According to r²SCAN, B2 iron rhodium (Pm-3m) has a G-modulus of 86 GPa and a modulus of elasticity of 229 GPa. In the lab, it shows a Young's modulus of 170 GPa (measured Young's modulus).

According to r²SCAN, orthorhombic Sr3Pt2O7 (Cmc21) has a G-modulus of 57 GPa and a modulus of elasticity of 150 GPa.

According to r²SCAN, MgTlAs (P21/m) has a G-modulus of 19 GPa and a modulus of elasticity of 48 GPa.

According to r²SCAN, tetragonal CoIrGa2 (P4/mmm) has a G-modulus of 78.5 GPa and a modulus of elasticity of 208 GPa.

At the r²SCAN level, monoclinic SrY2Zr6N9 (C2/m) shows a G-modulus of 150 GPa and a modulus of elasticity of 366 GPa.

According to r²SCAN, monoclinic Li4Pt21Cu14 (C2/m) has a G-modulus of 77 GPa and a modulus of elasticity of 204 GPa.

According to r²SCAN, triclinic MgRu30Zn4Si (P-1) has a G-modulus of 136 GPa and a modulus of elasticity of 349 GPa.

According to r²SCAN, hexagonal WTc3C2 (P63/mmc) has a G-modulus of 199 GPa and a modulus of elasticity of 503 GPa.

According to r²SCAN, tetragonal Co3Ni2Cu (P4/mmm) has a G-modulus of 93 GPa and a modulus of elasticity of 243 GPa.

According to GGA-PBEsol, monoclinic LiRh6In5 (C2/m) has a G-modulus of 75 GPa and a modulus of elasticity of 194 GPa.

According to r2SCAN+rVV10, trigonal Tm7P3S6 (P-31m) has a G-modulus of 48 GPa and a modulus of elasticity of 118 GPa.

At the r²SCAN level, cubic lanthanum borate (P213) shows a G-modulus of 16.4 GPa and a modulus of elasticity of 47 GPa.

At the r²SCAN level, orthorhombic Ag2Nb3Se6 (Pbcn) shows a G-modulus of 27 GPa and a modulus of elasticity of 71 GPa.

At the r²SCAN level, tetragonal Sr2TiGeO6 (P4/mmm) shows a G-modulus of 128 GPa and a modulus of elasticity of 315 GPa.

According to r²SCAN, tetragonal Hf2TiOs2Au2 (I4/mmm) has a G-modulus of 72 GPa and a modulus of elasticity of 191 GPa.

According to r2SCAN+rVV10, orthorhombic HfCoP (Pnma) has a G-modulus of 135 GPa and a modulus of elasticity of 338 GPa.